Simulation summary

ScAlO3 in C2/m
functional: r2SCAN
static εr: 11

RbBaAs in F-43m
functional: HSE06
computed Eg^dir: 1.83 eV

Tl2PbSb in P4/nmm
functional: PET-OMAD
thermal pressure coefficient at 300 K from a machine-learning potential: 2.82 MPa/K

MoO3·H2O in P21/c
functional: r²SCAN+rVV10
computed Eg^dir: 2.61 eV

Cs6OS2 in Fm-3m, temperature: 300
functional: self-consistent phonons (a learned potential corrected by PBEsol, on DFT's structure as the potential relaxed it when warm)
lowest static phonon frequency in the superlattice at 300 K (SCPH, PBEsol-corrected potential): -17 cm^-1
static frequency ω of the lowest-lying unit-cell-doubling phonon at T = 300 K by SCPH on a PBEsol-corrected potential: -17 cm^-1
static frequency ω of the lowest-lying q = 0 optical phonon at T = 300 K by SCPH on a PBEsol-corrected potential: -16 cm^-1
anharmonicity metric σA (SCPH, T = 300 K, relaxed with an MLFF corrected to the PBEsol level): 0.60
SCPH volume V at T = 300 K using an interatomic potential corrected to PBEsol: 36.52 Å³/atom

Hf4Al3 in P6/mmm
functional: r2SCAN
theoretical density: 9.89 g/cc
decomposition energy ΔEd (compound minus competing phases): -44 meV atom⁻¹
cohesive energy (E_coh): 5.62 eV/atom
D(EF): 0.33 per eV per atom
expt.: density 9.844 g/cm³ (X-ray)

V2BeC2 in R-3m
functional: r2SCAN
theoretical density: 5.08 g/cc
decomposition energy ΔEd (compound minus competing phases): 56 meV atom⁻¹
cohesive energy (E_coh): 6.17 eV/atom
D(EF): 0.25 per eV per atom

Rb4CaF6 in R-3c
functional: r2SCAN
computed Eg^dir: 6.72 eV

AuTe2Cl in Cmcm
functional: r²SCAN+rVV10
V/N: 27 Å³/atom
expt.: volume 26.16 Å³/atom (diffraction)

Cs2GaSbCl6 in Fm-3m
functional: r²SCAN+rVV10
V/N: 32 Å³/atom

La4Ac in R-3m
functional: isotropic Eliashberg theory in PBEsol
isotropic Migdal–Eliashberg critical temperature: 12.5 K

SrGa in Cmcm
functional: linear response in PBEsol
electron-phonon coupling constant: 0.55

In6Te2Se7 in P31m
functional: PBE
electron effective mass: 0.12 m_e

CaFeN2 in I-42d
functional: r2SCAN
largest atomic magnetic moment: 2.40 Bohr magnetons
saturation magnetic polarisation Js: 0.00 T
spin polarization ratio at the Fermi energy (absolute value): 0.0 %
energetic preference for ferromagnetism over the lowest-lying alternative ordering: -397 meV per magnetic atom

Rb2Cd2Si2O7 in P-31m
functional: an optimally tuned hybrid with spin-orbit coupling
computed bandgap: 5.5 eV

LiSmS2 in R-3m, carriers: both
functional: PBEsol, with HSE06's band energies
μe (best axis, full e–ph matrix elements): 83 cm² V⁻¹ s⁻¹
μe ⊥ c (tetragonal, trigonal or hexagonal): 83 cm² V⁻¹ s⁻¹
electron mobility along the c axis of a tetragonal, trigonal or hexagonal crystal: 68 cm² V⁻¹ s⁻¹
electron mobility weighted by the density-of-states effective mass to the power 3/2: 89 cm² V⁻¹ s⁻¹
electron momentum relaxation time: 20 fs
abs(S) at ne = 10¹⁸ cm⁻³ (same model): 460 μV K⁻¹

LiSc2O3 in I41/amd
functional: r²SCAN, for the best-conducting or the mean polarisation
lowest plasmon energy ħω_p (highest-conductivity or averaged polarization): 2.52 eV

BiTe in P-3m1
functional: r²SCAN+rVV10
Q_LSP (−ε′/ε″) at 633 nm: 0.00
reflectance at 633 nm: 66 %

Sr2PdTiO6 in P-62c
functional: r2SCAN
V/N: 12 Å³/atom

Y4SiSb2Br in I4/mmm
functional: r2SCAN
theoretical density: 5.26 g/cc
decomposition energy ΔEd (compound minus competing phases): 45 meV atom⁻¹
D(EF): 0.29 per eV per atom

LiTiRhSn in F-43m
functional: r²SCAN with independent particles and HSE06's gap
theoretical maximum solar cell efficiency for a film 30 nm thick: 14.1 %

AlAsO4 in Cmcm
functional: HSE06
ΔEf: -2.0 eV/atom
expt.: AlAsO4 (P3121): formation enthalpy -1431.1 kJ/mol (298.15 K)

Na2CdSnTe4 in I-42m
functional: r2SCAN
clamped-ion dielectric permittivity ε(∞): 8.56

Tl3VSe4 in I-43m, temperature: 600, doping: 21
functional: r2SCAN
conductivity mass for n-type doping of 10²¹ cm⁻³ at 600 K: 2.98 m_e
Fermi surface complexity factor at an electron concentration of 10²¹ cm⁻³ and 600 K: 2.0
maximum n-type power factor along the best axis at 600 K (τ = 10 fs): 37.8 μW/(cm K²)
m*_cond (p = 10²¹ cm⁻³, T = 600 K): 1.68 m_e
hole complexity factor at 600 K and p = 10²¹ cm⁻³: 4.0
best-axis power factor S²σ at optimal hole doping at 600 K for a relaxation time of 10 fs: 58.1 μW/(cm K²)

CdI3 in Pmmn
functional: r²SCAN+rVV10
theoretical density: 4.84 g/cc
decomposition energy ΔEd (compound minus competing phases): 74 meV atom⁻¹
cohesive energy (E_coh): 1.88 eV/atom
D(EF): 0.11 per eV per atom

Cu2SiS3 in Imm2, temperature: 600
functional: a constant relaxation time in r²SCAN with spin-orbit coupling
Seebeck coefficient S at 600 K and zero doping: -171 μV K⁻¹

Na2LiRhSn4 in P4/mmm
functional: r²SCAN+rVV10
computed bandgap: 0.0 eV

TiSiS in I4/mmm
functional: r2SCAN
ΔEf: -1.0 eV/atom

ZnPt(CN)4 in P42/mcm
functional: r²SCAN+rVV10
V/N: 19 Å³/atom

Ca2SnSbI5 in P3m1
functional: r²SCAN+rVV10
theoretical density: 4.40 g/cc
cohesive energy (E_coh): 3.27 eV/atom

ZnNiF6 in P312
functional: r²SCAN+U
computed bandgap: 1.9 eV

Pb2Al2O5 in C2/c
functional: r2SCAN
clamped-ion dielectric permittivity ε(∞): 3.98
lowest zone-centre optical mode frequency: 39 cm^-1
highest optical phonon frequency for q → 0 including the nonanalytic term: 949 cm^-1